HSE03 predicts that a sheet of WSSe has a computed smallest direct gap of 2.222 eV.
PBEsol gives Al2MgO6Zr (space group P4/mmm) a computed smallest direct gap of 2.666 eV.
HSE06@PBE gives Zn2SSe (space group P3m1) (-3.6% biaxial strain in the (0001) plane) a computed smallest direct gap of 2.547 eV.
HSE06@PBE predicts that ordered Ga0.125Al0.875N (space group P3m1) (-2.25% biaxial strain in (0001), no Poisson relaxation) has a computed smallest direct gap of 4.937 eV.
LDA predicts that GeO3Ti (space group Amm2) has a computed smallest direct gap of 2.305 eV.
HSE06@PBE predicts that In2SeS (space group R3m) (+2.25% shear strain between [1-100] and [0001]) has a computed smallest direct gap of 0.931 eV.
As measured, CdTe (P63mc) has a band gap of 1.47 eV (film, UV-Vis absorption). r²SCAN+D3(BJ) gives wurtzite CdTe (space group P6_3mc) a computed smallest direct gap of 1.190 eV.
HSE06@PBE predicts that ordered GaTe0.25Se0.5S0.25 (space group Cm) has a computed smallest direct gap of 1.288 eV.
HSE06 gives CsTlTiBr6 (space group P3m1) a computed smallest direct gap of 2.680 eV.
Experiment gives unstrained Ba2O6TaY (Fm-3m) a band gap of 4.6 eV (powder, diffuse reflectance). PBEsol predicts that double perovskite Ba2O6TaY (space group Fm-3m) (-2% uniaxial strain parallel to [110]) has a computed smallest direct gap of 3.263 eV.
When unstrained BaO3Ti (tetragonal, P4mm) is measured, the smallest direct gap is 3.13 eV (single crystal, 298 K, from k^2 extrapolation, optical absorption edge). r2SCAN predicts that hexagonal BaO3Ti (-2% uniaxial strain parallel to [0001]) has a computed smallest direct gap of 2.120 eV.
PBE+D3(BJ) gives ordered Hg0.5Zn0.5S (space group P6_3mc) (+2.25% uniaxial strain parallel to [1-100]) a computed smallest direct gap of 0.592 eV.